Simulation summary

DFT-PBE gives BiSb7 (space group No. 160) a lowest optical phonon frequency at Γ (imaginary shown as negative) of 37.78 cm⁻¹.
MACE-MPA-0+D3(BJ) (machine-learned potential) predicts that KLaRu2O6 (space group No. 38) (+1.5% biaxial strain in the (001) plane) has a lowest optical phonon frequency at Γ (imaginary shown as negative) of 91.09 cm⁻¹.
PET-OMat-S (machine-learned potential) gives Fe4MnNi2 (space group No. 166) a lowest optical phonon frequency at Γ (imaginary shown as negative) of 130.0 cm⁻¹.
DFT-PBEsol gives Sc2InAlN4 (space group No. 166) (+2% uniaxial strain along [0001], other dimensions held) a lowest optical phonon frequency at Γ (imaginary shown as negative) of 110.3 cm⁻¹, an average high-frequency dielectric constant of 8.623 and an orientationally averaged refractive index in the long-wavelength limit of 2.937.
DFT-PBEsol predicts that HgMg2S2Se (space group P3m1) has a lowest optical phonon frequency at Γ (imaginary shown as negative) of 32.05 cm⁻¹.
DFT-PBEsol gives γ-MgH2 (space group Pbcn) (started as Pca21) a lowest optical phonon frequency at Γ (imaginary shown as negative) of 176.9 cm⁻¹, an average high-frequency dielectric constant of 4.296 and an orientationally averaged refractive index in the long-wavelength limit of 2.073. When MgH2 (P42/mnm) is measured, the refractive index is 1.95 (at 589 nm, middle principal value).
revPBE predicts that Al2PAs (space group P-4m2) (on the lattice of Ga2PAs) has a lowest optical phonon frequency at Γ (imaginary shown as negative) of 125.8 cm⁻¹.
PBE+U gives MgFeF4 (space group No. 65) a lowest optical phonon frequency at Γ (imaginary shown as negative) of 72.77 cm⁻¹.
DFT-PBE predicts that hexagonal La2O3 (space group P-3m1) has a lowest optical phonon frequency at Γ (imaginary shown as negative) of 97.66 cm⁻¹, an average high-frequency dielectric constant of 4.754, an orientationally averaged refractive index in the long-wavelength limit of 2.180 and a birefringence Δn (ne − no) of -0.028. Experimentally, it has an electronic permittivity of 4 (from refractive index squared) and a refractive index of 1.89 (at 2000 nm).
DFT-PBEsol predicts that NaInS2 (space group R-3m) has a lowest optical phonon frequency at Γ (imaginary shown as negative) of 123.1 cm⁻¹.
rigid-ion Morse (force field) gives MgZn6O7 (space group No. 8) a lowest optical phonon frequency at Γ (imaginary shown as negative) of 97.25 cm⁻¹.
GFN1-xTB (tight binding) predicts that LiHgC12 (space group P6/mmm) has a lowest optical phonon frequency at Γ (imaginary shown as negative) of 11.79 cm⁻¹.
DFT-PBE gives beta-MoGe2 (space group No. 139) a lowest optical phonon frequency at Γ (imaginary shown as negative) of 184.2 cm⁻¹.
SevenNet-0 (machine-learned potential) gives MgSiO3 (space group No. 12) (+2.25% uniaxial strain along [010], other dimensions held) a lowest optical phonon frequency at Γ (imaginary shown as negative) of 137.8 cm⁻¹.
DFT-PBE predicts that ScBiAl2O6 (space group R3) (-1.6% uniaxial strain along [0001]) has a lowest optical phonon frequency at Γ (imaginary shown as negative) of 123.1 cm⁻¹, an average high-frequency dielectric constant of 5.295, an orientationally averaged refractive index in the long-wavelength limit of 2.301 and a birefringence Δn (ne − no) of -0.018.
DFT-PBEsol predicts that TiNbAl2 (space group No. 65) has a lowest optical phonon frequency at Γ (imaginary shown as negative) of 137.7 cm⁻¹.
revPBE gives TaAl (space group P4/mmm) a lowest optical phonon frequency at Γ (imaginary shown as negative) of 210.6 cm⁻¹.
MACE-MPA-0 (machine-learned potential) predicts that zinc-blende GaAs (space group No. 216) (+0.75% biaxial strain in the (110) plane) has a lowest optical phonon frequency at Γ (imaginary shown as negative) of 242.8 cm⁻¹.
PET-MAD-S 1.6 (machine-learned potential) predicts that RbTi2CP (space group P4mm) has a lowest optical phonon frequency at Γ (imaginary shown as negative) of 70.73 cm⁻¹.
PET-OMat-S (machine-learned potential) predicts that Sr2MnFeO6 (space group No. 123) has a lowest optical phonon frequency at Γ (imaginary shown as negative) of 73.55 cm⁻¹.
PET-MAD-S 1.6 (machine-learned potential) predicts that AlLi (space group No. 187) (on the lattice of AlZn) has a lowest optical phonon frequency at Γ (imaginary shown as negative) of 239.3 cm⁻¹.
DFT-PBE gives InAlP2 (space group No. 115) (+1% biaxial strain in the (001) plane, other dimensions held) a lowest optical phonon frequency at Γ (imaginary shown as negative) of 102.4 cm⁻¹, an average high-frequency dielectric constant of 9.585 and an orientationally averaged refractive index in the long-wavelength limit of 3.096. In experiments on InAlP2 (alloy, F-43m), the refractive index is 2.9251 (film, at 1735.21 nm, spectroscopic ellipsometry at 1.735 µm).
DFT-PBEsol predicts that ThNi2 (space group Fd-3m) has a lowest optical phonon frequency at Γ (imaginary shown as negative) of 92.88 cm⁻¹.
PBE+D3(BJ) gives Ga2PBr (space group No. 160) a lowest optical phonon frequency at Γ (imaginary shown as negative) of 39.76 cm⁻¹.